Crystal	Symmetry	Case	Method	Result	experiment
Ag₃PbP₇ (silver lead phosphide)	P2₁/m, monoclinic	-	SCAN	calculated lowest direct bandgap 0.892 eV	-
Al7 B1 N8	P3m1, trigonal	-	MS2	calculated lowest direct bandgap 4.304 eV	-
Mg6 Se1 Te5	P3m1, trigonal	+3.6% [11̄00]/[0001] shear strain	HSEsol	calculated lowest direct bandgap 2.695 eV	-
ordered Hf₀.₅Zr₀.₅GeO₄	I4̄, tetragonal	-4.5% (001) biaxial strain	PBEsol	calculated lowest direct bandgap 4.537 eV	-
S1 Se1 Sn1	-	atomically thin sheet, -1.6% in-plane biaxial strain	HSE06	calculated lowest direct bandgap 2.224 eV	-
B1 lithium chloride	-	(111)-plane biaxial strain: +3%, cell clamped out of plane	LDA	calculated lowest direct bandgap 6.086 eV	unstrained LiCl (Fm-3m): band gap 9.5 eV (approximate, exciton absorption not clearly separated, optical absorption)
Sr₂PdO₃ (strontium palladium oxide)	Immm, orthorhombic	(100)-plane biaxial strain: +1.5%, cell clamped out of plane	HSE06@PBE	calculated lowest direct bandgap 2.061 eV	-
wurtzite BP	P63mc	-0.5% biaxial strain in the (0001) plane	PBE0	calculated lowest direct bandgap 4.426 eV	BP (F-43m): smallest direct gap 4.25 eV (film, photo- and electroreflectance)
rubidium hydroxide (RbOH)	Cmcm, orthorhombic	+1% (001) biaxial strain	PBE	calculated lowest direct bandgap 2.877 eV	-
ZrSSe	P3m1	-	GW (G0W0 from PBE)	calculated lowest direct bandgap 2.070 eV	-
Se	P3121	-	HSE06@PBE	calculated lowest direct bandgap 1.037 eV	smallest direct gap 1.95 eV (at an unstated temperature)
Ba₃HfTiO₇ (barium hafnium titanium oxide)	I4mm, tetragonal	fixed Sr₃HfTiO₇ cell	PBE0	calculated lowest direct bandgap 4.208 eV	-
ordered Sn₀.₂₅Si₀.₇₅O₂	Pmm2, orthorhombic	uniaxially strained by +2% along [001]	HSE06	calculated lowest direct bandgap 4.787 eV	-
ScInGa2O6	R3	-	AM05	calculated lowest direct bandgap 2.987 eV	-
C1 Ge1 Li4 O6	C2, monoclinic	P = 4 GPa	mBJ	calculated lowest direct bandgap 6.945 eV	-
Cs₂TlBiF₆ (cesium thallium bismuth fluoride)	Fm3̄m, cubic	-	GW (G0W0 from PBE)	calculated lowest direct bandgap 4.103 eV	-
KTaS₃ (potassium tantalum sulfide)	R3m, rhombohedral	P = 2 GPa	PBE0	calculated lowest direct bandgap 2.989 eV	-
cubic indium phosphide	F4̄3m, cubic	-	PBEsol	calculated lowest direct bandgap 0.557 eV	band gap 1.41 eV (zincblende, 0 K)
Ag2 K1 Sb1 Te4	I4̄2m, tetragonal	-	LDA	calculated lowest direct bandgap 0.349 eV	-
montroydite (mercuric oxide)	Pnma, orthorhombic	-	HSE06	calculated lowest direct bandgap 2.713 eV	-
GaN	P63/mmc	-	LDA	calculated lowest direct bandgap 1.934 eV	GaN (P63mc): band gap 3.3 eV (0 K, direct)
ordered Mg₀.₅Zn₀.₅O	R3m, rhombohedral	(0001)-plane biaxial strain: +1.5%, cell clamped out of plane	GW (G0W0 from PBEsol)	calculated lowest direct bandgap 3.120 eV	Mg0.5Zn0.5O (alloy, P63mc): band gap 4.5 eV (film)
ordered MgSn₀.₅Si₀.₅N₂	I4̄, tetragonal	uniaxially strained by +1.5% along [100]	GW (G0W0 from PBE)	calculated lowest direct bandgap 3.856 eV	-
CsMnSb (cesium manganese antimonide)	P4/nmm, tetragonal	-	HSE06	calculated lowest direct bandgap 1.493 eV; highest spin moment of any atom 4.301 Bohr magnetons	ordered moment 4.31 μB (for Mn, at 10 K, by neutron diffraction)